Calculated properties

## Ti2ZrMoTe8 (space group P2/m), sheet, 2 layers
HSE06 results
remark: not the ground state
net magnetic moment: 0.21 μB per atom

## In4GaP5 (space group I-4m2)
PBEsol results
bulk modulus: 70 GPa

## Pb$_{5}$CdSe$_{3}$Te$_{3}$ (space group Pmm2, orthorhombic), substitutional Au on the Pb site (AuPb) (site 3 of 5), site fraction 1/10
PBEsol results
substitution energy: 1.32 eV

## Hf$_{3}$ZrSeTe$_{7}$, substitutional Bi on the Hf site (BiHf) (site 1 of 3) in a sheet, site fraction 1/12
r2SCAN results
calculated gap between filled and empty levels: 0.000 eV

## Hf$_{3}$ZrCo$_{2}$ (space group Pmc2$_{1}$, orthorhombic), (110) slab, 3.8 Å thick layer
HSE06 results
work function: 3.07 eV

## WMo$_{2}$Se$_{3}$Te$_{3}$ (space group Cm, monoclinic)
rev-vdW-DF2 results
volume: 23.1 Å³ per atom

## VRh$_{8}$ (space group I4/mmm, tetragonal), (110) slab, 11.3 Å thick layer
WC results
remark: doubtful: it includes the strain energy of another functional's geometry
surface energy: 2.71 J/m²

## Ba$_{2}$Se$_{3}$ (space group Cmc2$_{1}$, orthorhombic), (010) slab, 4.4 Å thick layer
HSE12 results
calculated band gap: 3.17 eV

## AgIn$_{4}$ (space group I4/m, tetragonal), (110) slab, 19.5 Å thick layer
PET-OMAD-S (machine-learned potential) results
remark: doubtful: the cells may differ in a second way, such as a distortion that only some of them made, so their differences needn't come from the stated change
surface energy: 0.48 J/m²

## rock-salt NpAs
LDA results
density of states within about 0.2 eV of the Fermi level: 3.940 states/eV per atom
mean Fermi velocity: 0.788 10⁵ m/s
spin polarisation near the Fermi level: 90.42 %
largest spin moment on one atom: 3.519 μB
lab value: ordered moment = 2.5 μB (for Np)

## Cd$_{4}$S$_{3}$Se (space group Pm, monoclinic), neutral Cd vacancy (VCd) (site 2 of 4), 32 atoms per supercell, pure elements as reference
SevenNet-0 (machine-learned potential) results
formation energy: 3.24 eV

## YRuO$_{4}$ (space group P2$_{1}$/c, monoclinic), (001) slab, 10.8 Å thick layer
HSE06 results
calculated band gap: 0.00 eV